First-principles data

Compound; Space group; Method; Remark; Total magnetic moment per atom [μB/atom]; expt.
CeF₆K₃; P2₁/c; r²SCAN+U; the magnetic order is undecided; 0.10; -
Co₃CuKO₈; C2/m; r²SCAN+U; the magnetic order is undecided; 0.08; -
Rb3BiF6; R3; DFT (r2SCAN); -; 0.00; -
trirutile cobalt antimonate; -; r²SCAN+U; -; 0.00; -
Nb2N3; Pnma; DFT (PBE); -; 0.00; -
AuCs₂IO₂; P2₁/m; DFT (r2SCAN); -; 0.00; -
MoRhSi; Pnma; DFT (r2SCAN); -; 0.00; -
H₅IrSr₂; I4mm; r²SCAN+rVV10; -; 0.00; -
Mn2Mo3O11; C2; r²SCAN+U; -; 0.00; -
BiTa; P4/nmm; DFT (PBE); -; 0.00; -
Co₃Cu₅Mn₂S₈; I4̄2m; DFT (r2SCAN); -; 0.33; -
KNi₂S₃; R3̄m; DFT (r2SCAN); -; 0.00; -
Au₂CdLa₂; P4/mbm; DFT (r2SCAN); -; 0.00; -
magnesium molybdate; Cmcm; DFT (r2SCAN); -; 0.00; -
RbCrSb; P4/nmm; r²SCAN+rVV10; -; 1.33; -
MnCoP; F-43m; DFT (r2SCAN); -; 1.00; MnCoP (Pnma): saturation moment per atom 1.01 μB (powder, magnetization)